First-principles data

When orthorhombic RbPbI₂Br [#47] (initial symmetry P21/m) is calculated with LDA (remark: doubtful: it includes the strain energy of another functional's geometry), the energy relative to the Pmmm structure is -0.07 meV/atom. We ran rSCAN on cubic CaF₂ [#225] (+1.5% [110] uniaxial strain) and found that its volume is 13.5 Å³/atom. Measurements on unstrained CaF2 (Fm-3m) find a volume of 13.50 Å³/atom (100 K, diffraction). When cubic Ge [#206] (+3% equibiaxial strain in (110), other strain components zero) is calculated with Tersoff (force field), the energy relative to the unstrained cell is 18.62 meV/atom and the mean in-plane stress, positive in tension is 4.437 GPa. When cubic CsI [#225] is calculated with HSE06@PBE, the calculated band gap is 4.94 eV. Experimentally, CsI (Pm-3m) has a band gap of 6.14 eV (9 K, three-photon spectroscopy). When tetragonal CsKBrI [#99] (-1% (100) biaxial strain) is calculated with GGA-PBEsol (remark: without LO-TO splitting), the highest zone-center phonon frequency is 96 cm-1. When Be2SbTaAs4 [Pmm2] is calculated with MACE-MPA-0 (machine-learned potential), the bulk modulus is 79 GPa. We ran PBE+D3(BJ) on hexagonal InGaS₂ [#187] (same cell size and shape as InGaSe₂) (remark: without LO-TO splitting) and found that its highest zone-center phonon frequency is 299 cm-1. We ran LDA on In2TeSe [P4/mmm] and found that its formation energy is -0.15 eV/atom.